* hexagonal V$_2$InC [P6$_3$/mmc]: SevenNet-l3i5 (machine-learned potential) V/N 13.5 Å^3/atom
* tetragonal Mg$_2$GaVP$_4$ [I-4]: r2SCAN (remark: doubtful: the gap is so narrow that the bands may be inverted) effective mass of electrons 0.42 mₑ
* rhombohedral ordered CdS$_{0.8}$Se$_{0.2}$ [R3m]: PBE lattice constant a 4.227 Å, unit-cell edge length c 51.83 Å, ρ 4.779 g/cm3, avg. NN distance r$_{NN}$ 2.575 Å
* rhombohedral NiPd [R-3m]: LDA (VWN) mean density of states in a window of roughly ±0.2 eV centred on E$_F$ 1.739 states/eV per atom, mean magnitude of the group velocity on the Fermi surface 2.700 10⁵ m/s, spin polarisation near the Fermi level -75.55 %, max. atomic spin moment m$_s$ 0.801 μB
* tetragonal Ba$_3$Sn$_2$TiO$_9$ [P4/mmm]: BLYP m$_h$* (harmonic average over directions) 1.880 mₑ
* MgSiO3 [Cm]: PW91 calculated smallest direct gap 1.735 eV; vs measured: MgSiO3 (enstatite, Pbca): band gap = 8.8 eV (300 K, normal-incidence specular reflectance)
* hexagonal ordered W$_{0.75}$Mo$_{0.25}$Se$_2$ [P-6m2]: PBEsol calculated band gap 0.92 eV
* triclinic CdVBiO$_6$ [P-1], keeping the CdTaVO$_6$ lattice: PBE+U calculated band gap 0.49 eV
* orthorhombic SrTiO$_3$ [Imma]: r2SCAN formation energy per atom -3.50 eV/atom; vs measured: SrTiO3 (perovskite, Pm-3m): formation enthalpy = -1653 kJ/mol (galvanic cell measurements)
* tetragonal HfZrGe$_2$O$_8$ [I-4m2], keeping the HfZrSi$_2$O$_8$ lattice: RPBE+U calculated band gap 4.86 eV
* rhombohedral WSTe [R3m], under biaxial strain of +1% in the (0001) plane, other dimensions fixed: GW (G0W0 from PBE) calculated smallest direct gap 1.857 eV
* trigonal ordered AlSe$_{0.75}$S$_{0.25}$ [P3m1]: GW (G0W0 from PBE) calculated smallest direct gap 3.313 eV